calcite-type GaBO<sub>3</sub>(10-14) surface (R-3c, rhombohedral)
functional: r2SCAN+rVV10
semilocal EA: 3.40 eV
semi-local DFT ionization potential (IP): 8.51 eV

Zn<sub>2</sub>SnGeN<sub>4</sub>(010) surface (Pmn2<sub>1</sub>, orthorhombic)
functional: r2SCAN meta-GGA
semilocal EA: 4.55 eV
semi-local DFT ionization potential (IP): 5.57 eV

magnesium zinc oxide (MgZn<sub>4</sub>O<sub>5</sub>) (P3m1, trigonal), (10-10) facet
functional: r2SCAN+rVV10
remark: from the mean of two faces 0.6 eV apart
semilocal EA: 4.51 eV
semi-local DFT ionization potential (IP): 5.93 eV
lab value: Zn0.8Mg0.2O (P63mc): electron affinity = 3.7 eV (film, UPS and UV-vis Tauc gap)

Bi<sub>2</sub>TeO<sub>6</sub>(131) surface (Cmce, orthorhombic)
functional: r2SCAN meta-GGA
remark: about 1.8 eV less on a face of like energy; the crystal distorts in a learned potential
semilocal EA: 4.89 eV
semi-local DFT ionization potential (IP): 6.93 eV

CdGa<sub>2</sub>Se<sub>2</sub>S<sub>2</sub>(100) surface (C2, monoclinic)
functional: r2SCAN+rVV10
semilocal EA: 4.64 eV
semi-local DFT ionization potential (IP): 6.97 eV

hafnium zirconium nitride (HfZr<sub>2</sub>N<sub>4</sub>) (Cmcm, orthorhombic), (001) facet
functional: r2SCAN+rVV10
semilocal EA: 5.15 eV
semi-local DFT ionization potential (IP): 5.35 eV

Ca3WO6 (R-3), (11-20) surface
functional: r2SCAN+rVV10
remark: from the mean of two faces 0.8 eV apart; about 0.6 eV less on a face of like energy
semilocal EA: 1.74 eV
semi-local DFT ionization potential (IP): 5.55 eV

Ba2SrTeO6 (R-3), (01-12) surface
functional: r2SCAN+rVV10
remark: from the mean of two faces 0.7 eV apart; about 1.3 eV less on a face of like energy
semilocal EA: 0.58 eV
semi-local DFT ionization potential (IP): 4.91 eV